First-principles data

ordered PbS0.2Se0.8 (Immm), +2.4% uniaxial strain along [001]; PET-OMat-S (machine-learned potential); volume: 29.7 Å³ per atom
PbTi2SnO6 (P4mm), +1.5% biaxial strain in the (110) plane; r2SCAN; volume: 13.5 Å³ per atom
CuMn2BiSe4 (Cm); PET-OMat-S (machine-learned potential); volume: 26.8 Å³ per atom
ScB7N8 (Imm2); PBE+D3(BJ); volume: 9.4 Å³ per atom
InAlAsSb (Pmm2); PBE; volume: 29.7 Å³ per atom
O3-NaScO2; PBE; volume: 12.0 Å³ per atom [experimental value: volume = 11.77 Å³/atom (diffraction)]
Ge2SiN4 (Pm); PBEsol; volume: 11.7 Å³ per atom
w-BN; PBEsol; volume: 5.9 Å³ per atom [experimental value: BN (F-43m): volume = 5.91 Å³/atom (diffraction)]
PtAgCu2 (R3m); PBEsol; volume: 13.7 Å³ per atom
SnO2 (Fd-3m); MACE-MPA-0+D3(BJ) (machine-learned potential); volume: 29.8 Å³ per atom [experimental value: SnO2 (P42/mnm): volume = 11.91 Å³/atom (diffraction)]
Cr3Hf2ZrN6 (chromium hafnium zirconium nitride) (Amm2); PET-OMat-S (machine-learned potential); volume: 10.6 Å³ per atom
Ti3CN2 (Immm); r2SCAN; volume: 9.7 Å³ per atom
Sr2LaTaAs4 (C2/m), +0.5% uniaxial strain along [010]; PET-MAD-S 1.6 (machine-learned potential); volume: 26.4 Å³ per atom
NbMo2CrN4 (P2/m); MACE-MPA-0 (machine-learned potential); volume: 9.9 Å³ per atom
Pb3Zr2Se7 (I4/mmm); PBEsol; volume: 27.5 Å³ per atom
K3Cl2Br (P-6m2); revPBE+D3(BJ); volume: 33.3 Å³ per atom
Rh-Co-Ni compound RhCo2Ni (Pmm2), +1.2% uniaxial strain along [010]; PBE; volume: 11.9 Å³ per atom
Fe-Ni-Zn compound Fe3Ni5Zn2 (P4/mmm), -1.5% biaxial strain in the (001) plane; PBE; volume: 11.5 Å³ per atom
Pb2ZrTiO6 (lead zirconium titanium oxide) (Amm2); PBE; volume: 14.4 Å³ per atom
ZrTi2Si2Ge (Cmmm), -0.75% uniaxial strain along [100]; rSCAN; volume: 16.2 Å³ per atom
ReMoO6 (rhenium molybdenum oxide) (P4/mmm), +2.4% biaxial strain in the (001) plane; PBEsol; volume: 14.1 Å³ per atom
InS (Pm-3m); PBE; volume: 21.3 Å³ per atom [experimental value: InS (Pnnm): volume = 23.29 Å³/atom (diffraction)]
SnSi2Ge3 (P3m1), +0.5% biaxial strain in the (0001) plane; GFN1-xTB (tight binding); volume: 24.8 Å³ per atom
Sn4S2SeTe (Cmmm); AM05; volume: 26.4 Å³ per atom